{"formula": "PdNiSi2(100)", "sg": "No. 31", "case": "10.2 Å film", "xc": "PBE", "remark": "doubtful: it includes the strain energy of another functional's geometry", "surface energy [J m-2]": 1.54}
{"formula": "Sc3In3GaN7", "sg": "No. 8", "case": "neutral N vacancy (V_N) (site 2 of 7), 42-atom cell, from the pure elements", "xc": "SevenNet-0 (machine-learned potential)", "energy of formation [eV]": 1.12}
{"formula": "ordered Na0.5Li0.5C(100)", "sg": "No. 44", "case": "8.1 Å film", "xc": "PBEsol", "E_vac − E_VBM [eV]": 4.63}
{"formula": "Na6MnCl8", "sg": "No. 225", "xc": "HSE06", "calculated band gap [eV]": 5.20}
{"formula": "MnSTe", "sg": "No. 29", "xc": "HSE06", "magnetic moment [Bohr magnetons per atom]": 0.34}
{"formula": "YRe2(10-10)", "sg": "No. 194", "case": "9.4 Å film", "xc": "AM05", "calculated band gap [eV]": 0.00, "measured": "bulk YRe2 (C14, P63/mmc): band gap 0 eV (a metal, no gap)"}
{"formula": "open-framework Si (Si24)", "case": "neutral monovacancy (V_Si) (site 2 of 3), 36-atom cell, from the pure elements", "xc": "PET-OMat-S (machine-learned potential)", "energy of formation [eV]": 3.67}
{"formula": "ordered Hf0.5Zr0.5O2", "sg": "No. 115", "case": "neutral Hf vacancy (V_Hf), 24-atom cell, from the pure elements", "xc": "SevenNet-0 (machine-learned potential)", "energy of formation [eV]": 15.77}
{"formula": "LN-type ZnSnO3(11-20)", "case": "10.7 Å film", "xc": "LDA", "E_vac − E_VBM [eV]": 7.09}
{"formula": "W3VO8", "sg": "Cm", "xc": "PBE", "density of electronic states g(E) within roughly 0.4 eV on either side of the Fermi level [states/eV per atom]": 0.333}
{"formula": "FeCoNi", "sg": "No. 107", "xc": "PET-OMat-S (machine-learned potential)", "G_H [GPa]": 56.85, "Young's modulus (Voigt–Reuss–Hill average) [GPa]": 153.6, "C11 [GPa]": 317.3, "C12 [GPa]": 66.27, "C13 [GPa]": 132.4, "C33 [GPa]": 244.6, "measured": "FeCoNi (alloy, Fm-3m): Young's modulus 174 GPa (isotropic average from single-crystal sound velocities); FeCoNi (fcc, Fm-3m): shear modulus 62.1 GPa"}
{"formula": "ordered In0.5Ga0.5Se", "sg": "No. 164", "case": "sheet, 3 layers", "xc": "HSE06@PBE", "calculated band gap [eV]": 1.46}
{"formula": "PtNiCuAl3", "sg": "No. 160", "case": "Zn incorporated on the Al sublattice (Zn_Al) (next to 3 Al, 3 Cu, 3 Ni and 1 Pt), 1 in 12", "xc": "rev-vdW-DF2", "density of electronic states g(E) within roughly 0.4 eV on either side of the Fermi level [states/eV per atom]": 0.513}
{"formula": "ordered Sn0.25Ge0.75", "sg": "No. 160", "case": "As incorporated on the Ge sublattice (As_Ge) (next to 1 Ge and 3 Sn), 1 in 21", "xc": "PBE", "remark": "doubtful", "density of electronic states g(E) within roughly 0.4 eV on either side of the Fermi level [states/eV per atom]": 0.135}
{"formula": "HfZrTiN3", "sg": "No. 156", "case": "vanadium incorporated on the Ti sublattice, under +3% of biaxial strain in the (0001) plane, 1 in 4", "xc": "PBEsol", "density of electronic states g(E) within roughly 0.4 eV on either side of the Fermi level [states/eV per atom]": 0.385}
{"formula": "Mo3WS5Se3", "sg": "P3m1", "case": "neutral W-on-Mo antisite (site 3 of 3), 36-atom cell, from the pure elements", "xc": "SCAN", "remark": "doubtful: it includes the strain energy of another functional's geometry", "energy of formation [eV]": 0.41}
{"formula": "TiVSi4", "sg": "No. 13", "xc": "revPBE", "density of electronic states g(E) within roughly 0.4 eV on either side of the Fermi level [states/eV per atom]": 0.385}
{"formula": "TiNiSi4(101)", "sg": "No. 123", "case": "6.3 Å film", "xc": "PBEsol", "density of electronic states g(E) within roughly 0.2 eV on either side of the Fermi level [states/eV per atom]": 0.411}
{"formula": "3C-AlN(110)", "case": "7.8 Å film", "xc": "LDA", "E_vac − E_VBM [eV]": 5.75, "measured": "AlN (P63mc): ionisation energy 9.5 eV (air-exposed epitaxial film, unchanged after sputter and anneal, synchrotron ARUPS)"}
{"formula": "MgAu2PbSn2", "sg": "No. 160", "case": "Ge incorporated on the Sn sublattice (Ge_Sn) (3-fold site), 12.5% Ge", "xc": "r2SCAN", "density of electronic states g(E) within roughly 0.4 eV on either side of the Fermi level [states/eV per atom]": 0.392}
{"formula": "Sc2AlN3", "sg": "No. 11", "xc": "PET-OMat-S (machine-learned potential)", "ΔH_f [eV atom⁻¹]": -1.66}
{"formula": "ZnSiN2", "sg": "P3m1", "case": "(11-20) surface, 9.1 Å film", "xc": "PW91", "conduction band minimum below the vacuum level [eV]": 4.02}
{"formula": "AlBNSb(11-20)", "sg": "No. 160", "case": "5.1 Å film", "xc": "PET-OMat-S (machine-learned potential)", "surface energy [J m-2]": 0.56}
{"formula": "Sc4MgZnS8", "sg": "F-43m", "case": "neutral Zn interstitial, 28-atom cell, from the pure elements", "xc": "LDA", "remark": "doubtful: it includes the strain energy of another functional's geometry", "energy of formation [eV]": 1.12}